Simulation summary

## LiBGeO4 (I-4), +2.4% biaxial strain in the (001) plane
PBEsol results
strain normal to the (001) plane: -2.306 %

## Ba$_{2}$H$_{3}$NO$_{6}$ (P-62m), (0001) biaxial strain, ε = +2.4%
HSE06@PBE results
calculated band gap: 4.69 eV

## NaCl-type LiH, (111) biaxial strain, ε = -3%
PBEsol results
lattice constant a: 3.898 Å
density: 0.892 g/cm³
mean distance to the nearest neighbour: 1.949 Å
shortest distance from H to its first shell of neighbours: 1.949 Å
longest distance from H to its first shell of neighbours: 1.949 Å
strain normal to the (111) plane: 0.289 %
measured: unstrained LiH (Fm-3m): density 0.78 g/cm³ (288 to 293 K); unstrained LiH (NaCl type, Fm-3m): a = 4.08 Å (298 K)

## In2SeS, sheet
PBEsol results
remark: doubtful
electron affinity: 4.44 eV

## AlN (aluminum nitride)
PBEsol0 results
calculated band gap: 6.09 eV
measured: band gap 6.0 eV (wurtzite, 300 K)

## YAgTi2O6 (I-42m)
PBE results
lowest optical phonon at the zone centre (negative if imaginary): -155.3 cm⁻¹

## α-Sn (Fd-3m)
PBEsol results
Vickers hardness (empirical estimate): 3.324 GPa
longitudinal speed of sound in a polycrystal: 3.556 km/s
transverse speed of sound in a polycrystal: 1.968 km/s
elastic Debye temperature: 200.2 K
measured: Debye temperature 210 K (gray); Sn (I41/amd): Vickers hardness 5 kgf/mm² (typical value), longitudinal speed of sound 3300 m/s, or 3.3 km/s (293 K), transverse speed of sound 1.7 km/s (approximate)

## pyrite-type CdSe2 (Pa-3)
PBE results
density: 5.844 g/cm³
mean distance to the nearest neighbour: 2.549 Å
lattice constant a: 6.748 Å
mean distance from the Cd site to its 6 nearest neighbours: 2.855 Å
measured: a = 6.615 Å (pyrite type, high-pressure phase)

## CoPd intermetallic (R-3m)
rSCAN results
density of states within about 0.2 eV of the Fermi level: 1.100 states/eV per atom
mean Fermi velocity: 3.634 10⁵ m/s
spin polarisation near the Fermi level: -76.05 %
largest spin moment on one atom: 2.106 μB
measured: CoPd (alloy, Fm-3m): ordered moment 2 μB (for Co, neutron diffuse scattering)

## LaScGe (lanthanum scandium germanide) (I4/mmm)
r2SCAN results
formation energy: -0.82 eV per atom

## ordered RbCl$_{0.6}$Br$_{0.4}$ (Immm), (001) biaxial strain, ε = +1%
PBEsol results
remark: doubtful
hole mass (harmonic mean over directions): 1.940 m_e

## ZnV$_{2}$O$_{6}$ (zinc vanadium oxide) (C2), (001) biaxial strain, ε = +2.25%
PBEsol results
lattice constant b: 3.687 Å
lattice constant c: 6.651 Å
mean distance to the nearest neighbour: 1.740 Å
shortest distance from Zn to its first shell of neighbours: 1.917 Å

## Ge4N4OS (Cm), -2% biaxial strain in the (001) plane
LDA results
lattice constant a: 5.590 Å
lattice constant b: 9.649 Å
lattice constant c: 5.096 Å
density: 4.768 g/cm³
mean distance to the nearest neighbour: 1.832 Å
shortest distance from N to its first shell of neighbours: 1.815 Å

## hcp Fe
PBE results
elastic constant C13: 145.8 GPa
elastic constant C33: 608.4 GPa
elastic constant C44: 173.8 GPa

## WVAs$_{2}$Cl$_{2}$ (P-6m2)
LDA results
calculated band gap: 0.00 eV

## AgCuBr2 (P-4m2)
PBE+D3(BJ) results
formation energy: -0.29 eV per atom

## Sr2HfNbO6 (P4/mmm)
LDA results
volume: 13.1 Å³ per atom

## AlB$_{2}$N$_{3}$ (Cmc2$_{1}$), at p = 12 GPa
r2SCAN results
remark: doubtful
hole mass (harmonic mean over directions): 1.111 m_e

## Ta$_{2}$CSi (Pmc2$_{1}$)
r2SCAN results
formation energy: -0.19 eV per atom

## NbNi$_{3}$ intermetallic (Pmmn)
MACE-MPA-0 (machine-learned potential) results
volume: 12.5 Å³ per atom
measured: volume 12.44 Å³/atom (diffraction)

## ordered Zr$_{0.5}$Ti$_{0.5}$O$_{2}$ (Cmmm), (100) biaxial strain, ε = -1.6%
GW (G₀W₀@PBEsol) results
calculated band gap: 3.63 eV
measured: unstrained Zr0.5Ti0.5O2 (alloy, Pbcn): band gap 3.65 eV (diffuse reflectance at room temperature)

## NbMoGe$_{2}$Si$_{2}$ (Pm), (001) biaxial strain, ε = +1.5%
PBEsol results
density of states within about 0.4 eV of the Fermi level: 0.351 states/eV per atom

## PrBiTe$_{2}$Cl$_{2}$ (P4mm), uniaxial [110] strain of -0.5%
PBE+D3(BJ) results
remark: doubtful: the cells may be in different spin or electronic states, so their differences needn't come from the stated change
energy relative to the unstrained cell: -20.12 meV/atom
uniaxial stress, positive in tension: -0.598 GPa

## Fe$_{6}$AlAsN$_{2}$ (I-42m)
PBEsol results
volume: 10.0 Å³ per atom

## neodymium rhodium carbide (NdRh₃C) (Pm-3m), (001) in-plane biaxial strain of -0.75%
r2SCAN results
remark: doubtful
density of states within about 0.2 eV of the Fermi level: 0.151 states/eV per atom

## CrN (chromium nitride) (I4/mmm), (001) in-plane biaxial strain of +1%, no out-of-plane cell relaxation
LDA results
remark: doubtful
density of states within about 0.4 eV of the Fermi level: 0.718 states/eV per atom

## perovskite RbMnF$_{3}$ (Pm-3m), (001) biaxial strain, ε = -3%
PBEsol results
mean electron effective mass: 0.47 electron masses

## BaCaTi2O6 (P4/mmm), -2.4% biaxial strain in the (110) plane
LDA results
strain normal to the (110) plane: 1.610 %

## NaInF$_{4}$ (sodium indium fluoride) (R-3m)
PET-MAD-S 1.6 (machine-learned potential) results
bulk modulus: 69 GPa

## SnGe$_{2}$Pb$_{2}$ (R3m)
PBE results
density of states within about 0.2 eV of the Fermi level: 0.236 states/eV per atom

## Zn2InAlO5 (P63/mmc), -1% biaxial strain in the (0001) plane
WC results
energy relative to the unstrained cell: 1.993 meV/atom
mean in-plane stress, positive in tension: -2.953 GPa

## orthorhombic NiGe (Pnma), (010) biaxial strain, ε = +2%
PBE results
density of states within about 0.2 eV of the Fermi level: 0.352 states/eV per atom
energy relative to the unstrained cell: 4.810 meV/atom
mean in-plane stress, positive in tension: 2.203 GPa